{"formula": "Mn5Rh2", "sg": "C2/m", "xc": "DFT-r2SCAN", "largest atomic magnetic moment [Bohr magnetons]": 3.79, "volume magnetization μ_0M [T]": 0.00, "spin polarization ratio at the Fermi energy (absolute value) [%]": 0.00, "energy of the lowest non-ferromagnetic order relative to the ferromagnetic state [meV per magnetic atom]": -243}
{"formula": "Cr8Mo7SbF48", "sg": "R-3", "xc": "r2SCAN+U", "spin-phonon shift Δω_s-ph at q = 0 [cm^-1]": 11, "minimum zone-centre optical phonon frequency over the two magnetic orderings [cm^-1]": 46}
{"formula": "CdGa2Cl8", "sg": "Pc", "xc": "r2SCAN+rVV10", "E_f [eV atom⁻¹]": -1.41}
{"formula": "Ag2HgSiTe2Se2", "sg": "C2", "case": "As replacing Te (AsTe)", "xc": "r2SCAN+rVV10, against HSE06's band edges", "E_C − E_D [eV]": 0.89, "acceptor level position above E_v [eV]": 0.11, "deepest defect energy level (above the VBM or below the CBM, whichever is closer) [eV]": 0.11}
{"formula": "smirnite (Bi2O2(TeO3))", "xc": "DFT-HSE06", "volume per atom [Å3/atom]": 17.0, "experimental value": "volume 16.48 Å³/atom (diffraction)"}
{"formula": "Cu2HgGeTe2Se2", "sg": "C2", "case": "(100) slab", "xc": "r2SCAN+rVV10", "valence band maximum below the vacuum level [eV]": 4.86}
{"formula": "Ca2PbO4", "sg": "Pbam", "xc": "an optimally tuned hybrid (PBE-based)", "tuned short-range Hartree–Fock exchange fraction [%]": 20.3, "spread of the Wannier function used for tuning [Å²]": 1.11}
{"formula": "Tl2HfBr6", "sg": "R-3", "xc": "r2SCAN+rVV10", "volume per atom [Å3/atom]": 31.5}
{"formula": "bixbyite Sc2O3", "case": "treated as non-magnetic", "xc": "r2SCAN+rVV10", "calculated bandgap energy [eV]": 4.43, "experimental value": "Sc2O3 (bixbyite, Ia-3): band gap 6.3 eV"}
{"formula": "Cu2ZnSiTe2Se2", "sg": "Fmm2", "case": "(100) slab", "xc": "r2SCAN+rVV10", "surface formation energy [J/m2]": 0.65}
{"formula": "RbSn3As3", "sg": "Pnma", "case": "(001) slab", "xc": "DFT-r2SCAN", "non-dissociative CO2 adsorption energy with the r2SCAN functional [eV]": -0.24}
{"formula": "Sc2GaTe", "sg": "Cmcm", "case": "neutral Ga vacancy defect (VGa), Ga-rich regime", "xc": "r2SCAN+rVV10", "formation energy [eV]": 2.82}
{"formula": "MgNi4O8", "sg": "R3m", "case": "element: Li", "xc": "the filling of voids (a learned potential's choice of filling)", "lithium uptake in atoms per formula unit": 1}
{"formula": "Ni4Cu5", "sg": "P-3m1", "xc": "r2SCAN+rVV10", "compression modulus [GPa]": 195}
{"formula": "ScZrSn", "sg": "P4/nmm", "xc": "DFT-r2SCAN", "elastic shear modulus [GPa]": 36, "Young's modulus E [GPa]": 95}
{"formula": "Ca(OH)Cl", "sg": "P63mc", "xc": "DFT-HSE06", "calculated bandgap energy [eV]": 6.98}